DFT results

Task: estimate the r²SCAN result for LuThAl6 (P-6m2, No. 187).
Answer: cell length a 6.363 Å and unit-cell parameter c 4.565 Å

Q: What does GGA-PBE give for YLuTa2O8 (P2)?
A: The cell length a is 5.100 Å, the unit cell dimension b is 5.579 Å and the unit-cell parameter c is 5.283 Å.

Q: What does GGA-PBEsol give for cristobalite-like GeSe2 (I-42d)?
A: The cell length a is 5.761 Å and the unit-cell parameter c is 9.643 Å.
In the lab, GeSe2 (I-42d) shows a = 5.731, c = 9.691 Å (powder X-ray diffraction).

Task: estimate the PBE+D3(BJ) result for a (100)-oriented film of InSb (~14 Å thick).
Answer: D(E) averaged from about 0.2 eV below to about 0.2 eV above E_F 0.477 states/eV per atom

Q: What does LDA give for a freestanding sheet of GeBiSbTe4 (R3m, No. 160) (thickness 1 layer)?
A: The ionization energy is 5.31 eV.

Task: estimate the SevenNet-0 (machine-learned potential) result for ordered NiGe0.5Si0.5 (Pmn21, No. 31).
Answer: compression modulus 149 GPa

Q: What does GGA-PBEsol give for the (010) surface of Ga4Al2Sb3As3 (Cm, No. 8) (18.8 Å thick layer)?
A: The mean nearest-neighbor separation is 2.505 Å, the film thickness (nucleus to nucleus) is 17.69 Å and the minimum atomic pair distance r_min is 2.434 Å.

Task: estimate the LDA result for a freestanding sheet of AsSbSe2Te (R3m, No. 160) (N = 3 layers) (remark: doubtful).
Answer: ionization energy 5.31 eV

Q: What does rev-vdW-DF2 give for MnBi2S2Te2 (R3m, No. 160)?
A: The volume is 27.1 Å^3/atom.

Task: estimate the MACE-MPA-0 (machine-learned potential) result for the (11-20) surface of NbWC (P3m1) (4.6 Å film).
Answer: surface energy per unit area 2.73 J m⁻²

Q: What does revPBE+D3 give for Cd2Hg2ZnS5 (Imm2)?
A: The electron effective mass is 0.10 m0.

Q: What does PET-OMat-S (machine-learned potential) give for the (001) surface of ZrAs2 (Pnma, No. 62) (13.7 Å thick layer)?
A: The surface energy per unit area is 1.17 J m⁻².

Q: What does GGA-PBE give for the (0001) surface of trigonal Te (P3121, No. 152) (10.0 Å thick layer)?
A: The surface energy per unit area is 0.34 J m⁻².

Q: What does PBE+D3(BJ) give for Ti3Se4Te2 (P-3m1, No. 164)?
A: The D(E) averaged from about 0.4 eV below to about 0.4 eV above E_F is 0.418 states/eV per atom.

Q: What does rVV10 give for Cu substituting for Ni in Co3Ni2Si10 (P-1) (1 in 4)?
A: The D(E) averaged from about 0.4 eV below to about 0.4 eV above E_F is 0.186 states/eV per atom.

Q: What does LDA give for α-SnSe (Pnma, No. 62)?
A: The theoretical energy gap is 0.45 eV.
In the lab, it shows a band gap of 0.99 eV (orthorhombic (GeS-type, Pnma), single crystal, 20 K, x-polarised optical absorption).

Q: What does LDA give for Bi on the Sn site (BiSn) in Cu3Sn (P63/mmc, No. 194) (substitution level 1/6)?
A: The D(E) averaged from about 0.4 eV below to about 0.4 eV above E_F is 0.263 states/eV per atom.

Task: estimate the WC result for the (110) surface of Pt3Cu (Pmmm, No. 47) (6.8 Å thick layer) (remark: doubtful: it includes the strain energy of another functional's geometry).
Answer: surface energy per unit area 2.04 J m⁻²

Q: What does GGA-PBEsol give for the (11-20) surface of TlAuP2 (R3m, No. 160) (8.1 Å thick layer)?
A: The work function Φ is 5.19 eV.

Task: estimate the GGA-PBE result for a neutral Ni antisite on the As site (NiAs) in NiAs2O6 (P-31m, No. 162) (27-atom supercell, referenced to the pure elements) (remark: doubtful).
Answer: ΔE_f 2.40 eV

Q: What does GGA-PBE give for the (100) surface of YNi2B2C (I4/mmm, No. 139) (7.0 Å thick layer) (remark: doubtful: it includes the strain energy of another functional's geometry)?
A: The surface energy per unit area is 2.17 J m⁻².

Task: estimate the MACE-MPA-0 (machine-learned potential) result for a neutral Mo antisite on the P site (MoP) in MoP (P3m1, No. 156) (P-rich chemical potentials, 36 atoms per supercell, biaxial ε_∥ = +2.4% in (0001)).
Answer: ΔE_f 4.77 eV

Task: estimate the GGA-PBE result for a freestanding sheet of MoS2.
Answer: electron affinity χ 4.27 eV

Q: What does GGA-PBEsol give for the (010) surface of VWSi4 (Cmmm, No. 65) (3.9 Å thick layer)?
A: The work function Φ is 4.41 eV.